As2NbSn2Ti [P4mm, No. 99], under biaxial strain of +3% in the (001) plane by PBEsol -> volume per atom 20.3 Å3/atom
C6H11AuCl2S3 [P2_12_12_1, No. 19], +2% uniaxial strain parallel to [001] by rVV10 -> volume per atom 12.3 Å3/atom [lab value: unstrained C6H11AuCl2S3 (P212121): volume = 12.47 Å³/atom (173 K, diffraction)]